Calculated properties

Formula; Symmetry; Functional; Remark; Result; measured
FeRh2Zn; Fm-3m; r2SCAN; -; "largest atomic moment 3.38 μB; magnetisation 0.97 T; size of the spin polarisation at Fermi level 18 %; lead of parallel spins over the best other order 203.3 meV per magnetic atom"; -
Cu2CoO4; P-1; r2SCANh; -; "largest atomic moment 0.67 μB; magnetisation 0.00 T; lead of parallel spins over the best other order -10 meV per magnetic atom"; -
CoRuP; P4/nmm; r2SCAN+rVV10; -; "largest atomic moment 1.02 μB; magnetisation 0.61 T; size of the spin polarisation at Fermi level 42 %; lead of parallel spins over the best other order 18 meV per magnetic atom"; -
scandium vanadium oxide (ScVO3); P63mc; r2SCAN+U+rVV10; the magnetic order is undecided; "largest atomic moment 1.48 μB; magnetisation 0.42 T; lead of parallel spins over the best other order 0.0 meV per magnetic atom"; -
scandium vanadium hydride (Sc2VH6); Immm; r2SCAN; -; "largest atomic moment 1.27 μB; magnetisation 0.00 T; size of the spin polarisation at Fermi level 0.0 %; lead of parallel spins over the best other order -78 meV per magnetic atom"; -
AlHg3O2F6; R-3m; r2SCAN+rVV10; -; "largest atomic moment 0.44 μB; magnetisation 0.00 T; lead of parallel spins over the best other order -6 meV per magnetic atom"; -
lanthanum beryllium manganese oxide (La2Be2MnO7); P21212; r2SCAN+U; the magnetic order is undecided; "largest atomic moment 2.41 μB; magnetisation 0.24 T; lead of parallel spins over the best other order 0.0 meV per magnetic atom"; -
chromium vanadium sulfide (Cr3VS6); Imm2; r2SCAN; -; "largest atomic moment 2.80 μB; magnetisation 0.68 T; lead of parallel spins over the best other order 13 meV per magnetic atom"; V0.25Cr0.75S1.5 (alloy, R-3): saturation moment per atom = 0.092 μB (5 K, SQUID)
BaTiFeAs2; I-4m2; r2SCAN; -; "largest atomic moment 2.86 μB; magnetisation 0.21 T; size of the spin polarisation at Fermi level 100 %; lead of parallel spins over the best other order 57 meV per magnetic atom"; -
lithium manganese nickel silicide (LiMnNiSi); F-43m; r2SCAN; -; "largest atomic moment 3.64 μB; magnetisation 1.00 T; size of the spin polarisation at Fermi level 100 %; lead of parallel spins over the best other order 245.1 meV per magnetic atom"; -
Cr2S2Cl; Pnma; r2SCAN; -; "largest atomic moment 3.35 μB; magnetisation 0.00 T; lead of parallel spins over the best other order -6 meV per magnetic atom"; -
BaCaCo2O5; P4/nbm; r2SCAN+U+rVV10; -; "largest atomic moment 2.73 μB; magnetisation 0.00 T"; -
Mn2F5; C2/m; r2SCAN+U; -; "largest atomic moment 4.12 μB; magnetisation 0.00 T; lead of parallel spins over the best other order -3 meV per magnetic atom"; -
SrCo2As2; I4/mmm; r2SCAN; -; "largest atomic moment 1.08 μB; magnetisation 0.00 T; size of the spin polarisation at Fermi level 0.0 %; lead of parallel spins over the best other order -3.1 meV per magnetic atom"; -
FeCr2S4 (iron chromium sulfide); C2/m; r2SCAN+rVV10; -; "largest atomic moment 3.35 μB; magnetisation 0.00 T; lead of parallel spins over the best other order -72 meV per magnetic atom"; "FeCr2S4 (Fd-3m): ordered moment = 3.69 μB (for Fe, 4 K, neutron powder diffraction); FeCr2S4 (spinel, Fd-3m): saturation moment per atom = 0.227 μB"
potassium lanthanum cobalt phosphide (KLaCo4P4); P4/mmm; r2SCAN; the magnetic order is undecided; "largest atomic moment 0.56 μB; magnetisation 0.00 T; size of the spin polarisation at Fermi level 0.0 %; lead of parallel spins over the best other order -0.5 meV per magnetic atom"; -
LiMn4O8; I41/a; r2SCAN+U; the magnetic order is undecided; "largest atomic moment 2.97 μB; magnetisation 1.26 T; size of the spin polarisation at Fermi level 100 %"; -
Na3YMn2O6; P-1; r2SCAN+U+rVV10; -; "largest atomic moment 3.33 μB; magnetisation 0.00 T; lead of parallel spins over the best other order -29 meV per magnetic atom"; -
gadolinium yttrium hydride (Gd2YH4); R-3m; r2SCAN; -; "largest atomic moment 7.02 μB; magnetisation 0.00 T; size of the spin polarisation at Fermi level 0.0 %; lead of parallel spins over the best other order -69 meV per magnetic atom"; -
CoNiSi; Pnma; r2SCAN; the magnetic order is undecided; "largest atomic moment 1.20 μB; magnetisation 0.00 T; size of the spin polarisation at Fermi level 0.0 %; lead of parallel spins over the best other order -2 meV per magnetic atom"; -
calcium manganese cobalt arsenide (Ca2Mn2CoAs3); Cmcm; r2SCAN; -; "largest atomic moment 4.03 μB; magnetisation 0.00 T; size of the spin polarisation at Fermi level 0.0 %; lead of parallel spins over the best other order -316 meV per magnetic atom"; -
Ba2Ni5O10Br2; P-1; r2SCAN+rVV10; the magnetic order is undecided; "largest atomic moment 0.81 μB; magnetisation 0.00 T; lead of parallel spins over the best other order 0.0 meV per magnetic atom"; -
rokühnite (FeCl2·2H2O); -; r2SCAN+rVV10; -; "largest atomic moment 3.38 μB; magnetisation 0.00 T; lead of parallel spins over the best other order -4 meV per magnetic atom"; saturation moment per atom = 0.4722 μB (in a saturating field, 4 K, static-field magnetization)
cadmium nickel fluoride (CdNiF5); P-1; r2SCAN+U; -; "largest atomic moment 0.93 μB; magnetisation 0.00 T; lead of parallel spins over the best other order -22 meV per magnetic atom"; -
cubic double perovskite OsLuBa2O6; -; PBE; -; "largest atomic moment 1.24 μB; magnetisation 0.00 T; lead of parallel spins over the best other order -108 meV per magnetic atom"; -
MnP-type FeAs; Pnma; r2SCAN; -; "largest atomic moment 2.03 μB; magnetisation 0.00 T; size of the spin polarisation at Fermi level 0.0 %; lead of parallel spins over the best other order -148 meV per magnetic atom"; ordered moment = 0.5 μB (MnP type, for Fe, double-helical magnetic order)
cadmium palladium fluoride (CdPd2F6); I41/amd; r2SCAN; -; "largest atomic moment 1.33 μB; magnetisation 0.00 T; lead of parallel spins over the best other order -146.3 meV per magnetic atom"; -
manganese technetium bromide (MnTcBr6); P-31m; r2SCANh; -; "largest atomic moment 4.48 μB; magnetisation 0.09 T; lead of parallel spins over the best other order -59 meV per magnetic atom"; -
Rb3MnF6; I41/a; r2SCAN+U; the magnetic order is undecided; "largest atomic moment 3.30 μB; magnetisation 0.26 T"; -
Gd2SiO4Te; Pbcm; r2SCAN; -; "largest atomic moment 6.91 μB; magnetisation 0.00 T; lead of parallel spins over the best other order -2 meV per magnetic atom"; -
VMo2S4; P-1; r2SCAN; -; "largest atomic moment 2.12 μB; magnetisation 0.00 T; lead of parallel spins over the best other order -162 meV per magnetic atom"; -
EuCaSi2O6; Fm-3m; r2SCAN; -; "largest atomic moment 6.74 μB; magnetisation 0.85 T; size of the spin polarisation at Fermi level 91 %; lead of parallel spins over the best other order 4 meV per magnetic atom"; -